Calculated properties

r2SCAN gives GaNiCr4S8 (F-43m) a volume of 17.4 Å³/atom. SCAN gives ordered ScSe0.5S0.5 (R-3m) a volume of 19.0 Å³/atom. GFN1-xTB (tight binding) predicts that B3N2As (C222) has a volume of 8.3 Å³/atom. r2SCAN+D3(BJ) predicts that wurtzite CdS (P6_3mc) ([0001] axis strained uniaxially by +3%) has a volume of 25.2 Å³/atom. When unstrained CdS (P63mc) is measured, the volume is 25.12 Å³/atom (diffraction). SOGGA gives ZrGe2 (Cmcm) a volume of 17.5 Å³/atom. In the lab, it shows a volume of 17.78 Å³/atom (diffraction). HSE06+D3(BJ) gives PtTiSSe3 (Pm) (+0.75% biaxial strain parallel to (100)) a volume of 19.5 Å³/atom. MACE-MPA-0 (machine-learned potential) gives AgRb5O2Te (P4/mmm) a volume of 34.8 Å³/atom. r2SCAN gives Rh2Ta (Cmmm) (-1.6% biaxial strain parallel to (001)) a volume of 14.6 Å³/atom.